hexagonal HfMoTiC (P6_3mc, #186)
functional: MACE-MPA-0 (machine-learned potential)
remark: without LO-TO splitting
highest phonon wavenumber at q = 0 (without LO–TO splitting): 504 1/cm

cubic ZnLa (Pm-3m, #221), 6 GPa
functional: GGA-PBEsol
remark: without LO-TO splitting
highest phonon wavenumber at q = 0 (without LO–TO splitting): 145 1/cm

cubic BAs (F-43m), +3.6% uniaxial strain along [111]
functional: GFN1-xTB (tight binding)
remark: without LO-TO splitting
highest phonon wavenumber at q = 0 (without LO–TO splitting): 692 1/cm
experimental value: unstrained BAs (zinc blende, F-43m): highest zone-centre phonon = 697.7 cm⁻¹ (single crystal, Raman spectroscopy)

tetragonal ZnMgO2 (P4/mmm, #123), ε_biax = +1.6% in the (110) plane
functional: GGA-PBEsol
remark: without LO-TO splitting
highest phonon wavenumber at q = 0 (without LO–TO splitting): 470 1/cm

tetragonal NbTa2TiC4 (I-4m2, #119)
functional: GGA-PBEsol
remark: without LO-TO splitting
highest phonon wavenumber at q = 0 (without LO–TO splitting): 663 1/cm

LaIn3 (Pm-3m)
functional: GGA-PBE
remark: without LO-TO splitting
highest phonon wavenumber at q = 0 (without LO–TO splitting): 139 1/cm

tetragonal Pt2Si, [100], [001] shear strain component = +2.25%
functional: SevenNet-l3i5 (machine-learned potential)
remark: doubtful: this method may have relaxed the cell to another structure than the given one; without LO-TO splitting
highest phonon wavenumber at q = 0 (without LO–TO splitting): 295 1/cm

trigonal Ti2RuC2N (P-3m1, #164)
functional: PET-OMat-S (machine-learned potential)
remark: without LO-TO splitting
highest phonon wavenumber at q = 0 (without LO–TO splitting): 670 1/cm

B2 RuSi, under uniaxial strain of +1.5% in the [110] direction, other dimensions fixed
functional: GGA-PBE
remark: without LO-TO splitting
highest phonon wavenumber at q = 0 (without LO–TO splitting): 226 1/cm

BeZnS2 (P-4m2)
functional: PET-OMAD-S (machine-learned potential)
remark: without LO-TO splitting
highest phonon wavenumber at q = 0 (without LO–TO splitting): 571 1/cm

osbornite (TiN)
functional: MEAM (force field)
remark: without LO-TO splitting
highest phonon wavenumber at q = 0 (without LO–TO splitting): 545 1/cm

AlB2-type TaB2 (P6/mmm, #191), [1-100], [0001] shear strain component = +5.4%
functional: GGA-PBEsol
remark: without LO-TO splitting
highest phonon wavenumber at q = 0 (without LO–TO splitting): 823 1/cm

D022 Al3Ti, ε_biax = +1.5% in the (001) plane
functional: GGA-PBE
remark: without LO-TO splitting
highest phonon wavenumber at q = 0 (without LO–TO splitting): 322 1/cm

trigonal ZrSiC2 (P3m1, #156)
functional: LDA
remark: without LO-TO splitting
highest phonon wavenumber at q = 0 (without LO–TO splitting): 774 1/cm

tetragonal Al2IrRh (P4/mmm, #123)
functional: GGA-PBEsol
remark: without LO-TO splitting
highest phonon wavenumber at q = 0 (without LO–TO splitting): 426 1/cm

Li2AuGa (F-43m)
functional: PET-OMAD-S (machine-learned potential)
remark: without LO-TO splitting
highest phonon wavenumber at q = 0 (without LO–TO splitting): 399 1/cm

α-Ti (P6_3/mmc, #194)
functional: GGA-PBEsol
remark: without LO-TO splitting
highest phonon wavenumber at q = 0 (without LO–TO splitting): 194 1/cm

tetragonal GaYN2 (P-4m2, #115)
functional: GGA-PBEsol
remark: without LO-TO splitting
highest phonon wavenumber at q = 0 (without LO–TO splitting): 601 1/cm

tetragonal NbTaN (P4/nmm, #129)
functional: r²SCAN
remark: without LO-TO splitting
highest phonon wavenumber at q = 0 (without LO–TO splitting): 570 1/cm

cubic Al2Sr (Fd-3m, #227), cell parameters taken from LaAl2
functional: GGA-PBEsol
remark: without LO-TO splitting
highest phonon wavenumber at q = 0 (without LO–TO splitting): 337 1/cm

rock-salt BaO
functional: GGA-PBEsol
remark: doubtful; without LO-TO splitting
highest phonon wavenumber at q = 0 (without LO–TO splitting): 78 1/cm
experimental value: highest zone-centre phonon = 146 cm⁻¹ (infrared TO mode)

Ta2Si (I4/mcm)
functional: PET-OMAD-S (machine-learned potential)
remark: without LO-TO splitting
highest phonon wavenumber at q = 0 (without LO–TO splitting): 409 1/cm

B2 RuZr (Pm-3m, #221)
functional: PET-MAD-S 1.6 (machine-learned potential)
remark: without LO-TO splitting
highest phonon wavenumber at q = 0 (without LO–TO splitting): 168 1/cm

rock-salt BaTe (Fm-3m, #225)
functional: GGA-PBEsol
remark: without LO-TO splitting
highest phonon wavenumber at q = 0 (without LO–TO splitting): 95 1/cm